Simulation summary

When ScNaTe2 in P-421m (on the lattice of ScAgTe2) is calculated with LDA, the lowest q = 0 optical phonon frequency ν_opt (minus sign if imaginary) is -72.53 1/cm. We ran r²SCAN on ScCu3In2O6 in P-3m1 (remark: doubtful) and found that its κ_ph(300 K) perpendicular to the c axis is 19.86 W/m-K. When La6BiSe12 in #148 is calculated with MACE-MPA-0 (machine-learned potential), the heat of formation is -1.61 eV/atom. When rhombohedral KIO3 in #160 is calculated with HSE06 (remark: without LO-TO splitting), the maximum zone-center phonon frequency (no LO-TO splitting) is 786 1/cm. When RbMgP in #129 is calculated with PBEsol+D3, the conduction-band effective mass is 0.25 mₑ. We ran TM on Sc4NiCu3 in #123 and found that its heat of formation is -0.26 eV/atom. When NbRu4Mo in #187 is calculated with PBEsol, the K_0 is 291 GPa. When SrZn2O3 in #71 is calculated with r2SCAN+D4, the lowest q = 0 optical phonon frequency ν_opt (minus sign if imaginary) is 95.90 1/cm, the average high-frequency dielectric constant is 4.139 and the long-wavelength index of refraction (isotropic average) is 2.034. We ran r²SCAN on LuY2N3 in #44 and found that its heat of formation is -1.72 eV/atom. When LaAu2AgAl2 in P-3m1 (on the lattice of SrAu2AgAl2) is calculated with r²SCAN, the average distance from each atom to its closest neighbor is 2.749 Å and the average of the 14 shortest interatomic distances from the La site is 3.500 Å. We ran r²SCAN on CsKRb2Mg4Bi4 in I4mm (on the lattice of CsKRb2Mg4Sb4) (remark: doubtful) and found that its average high-frequency dielectric constant is 7.859 and its long-wavelength index of refraction (isotropic average) is 2.803. When Nb4N5 in I4/m (+0.75% uniaxial strain along [100]) is calculated with r²SCAN, the DOS within ~0.2 eV of E_F is 0.208 states/eV per atom, the strain energy is 0.945 meV/atom and the uniaxial stress (+ tensile, − compressive) is 3.512 GPa. Experiment gives unstrained CuAlSe2 (I-42d) a volume of 21.54 Å³/atom (diffraction). When chalcopyrite CuAlSe2 (+1.5% uniaxial strain parallel to [110]) is calculated with PET-OMat-S (machine-learned potential), the V/N is 22.3 Å³/atom. When MgHgSn2P4 in I-4 (+0.8% uniaxial strain along [001]) is calculated with vdW-DF-cx, the strain energy is 0.230 meV/atom and the uniaxial stress (+ tensile, − compressive) is 0.373 GPa. When SrMg2In in #216 is calculated with LDA, the polycrystalline P-wave velocity is 4.050 km s⁻¹, the transverse sound velocity v_t of the polycrystalline aggregate is 2.319 km s⁻¹ and the elastic Debye temperature θ_D is 261.2 K. When Ti2Cu3 in #12 (constrained to the Ti2Pd3 lattice) is calculated with r²SCAN, the average distance from each atom to its closest neighbor is 2.689 Å and the average of the 12 shortest interatomic distances from the Cu site is 2.784 Å. When Sr2ScBiO6 in R-3 is calculated with HSE06, the heat of formation is -2.48 eV/atom. When ZrCu2SiGe in #63 is calculated with HSE06, the theoretical E_g is 0.00 eV. We ran PET-OMat-S (machine-learned potential) on In2AlBAs4 in Amm2 and found that its V/N is 23.7 Å³/atom. When LiZrSe2 in #164 is calculated with PBEsol, the DOS within ~0.4 eV of E_F is 0.385 states/eV per atom. When paramontroseite VO2 is calculated with r²SCAN, the net magnetic moment μ is 0.33 Bohr magnetons per atom. We ran r2SCAN+SOC on Ba4Mg4CuAg3 in #107 and found that its DOS within ~0.4 eV of E_F is 0.716 states/eV per atom. We ran optB88-vdW on Pb4SSe2Te in P2/m (-0.8% biaxial strain in the (001) plane) and found that its strain energy is 0.837 meV/atom and its average in-plane stress (σ_xx + σ_yy)/2 (tensile > 0) is -0.552 GPa. When In5Sb3S3 in #25 is calculated with r²SCAN, the ρ is 4.699 g cm⁻³, the average distance from each atom to its closest neighbor is 2.581 Å, the length of lattice vector a is 4.395 Å, the b is 13.11 Å, the unit cell dimension c is 6.350 Å and the average distance from the S site to the atoms in its nearest-neighbour shell is 2.531 Å. When Hf3AgGa2 in #123 is calculated with HSE06, the theoretical E_g is 0.00 eV. We ran r2SCAN+rVV10 on CaCu3B in #99 (constrained to the CaPd3B lattice) and found that its DOS within ~0.2 eV of E_F is 0.374 states/eV per atom. When LaGdCo6B4 in #191 is calculated with r²SCAN (remark: doubtful), the V/N is 11.1 Å³/atom. We ran PBEsol on Y3C in R-3m and found that its ρ(300 K) is 94.1 μΩ·cm. We ran LDA on Si6GeCSn4 in #5 (remark: doubtful: it includes the strain energy of another functional's geometry) and found that its heat of formation is 0.29 eV/atom. When MgLa2SiO6 in I4/m (+1.2% biaxial strain in the (001) plane) is calculated with r2SCAN+D3(BJ)-ATM, the theoretical E_g is 4.13 eV. We ran PBEsol on Ba2OsBiO6 in #148 (+1.5% uniaxial deformation along [1-100], cell otherwise fixed) (remark: not the ground state) and found that its net magnetic moment μ is 0.30 Bohr magnetons per atom. We ran PBEsol on BaCaF2Br2 in P4mm and found that its theoretical E_g is 4.34 eV.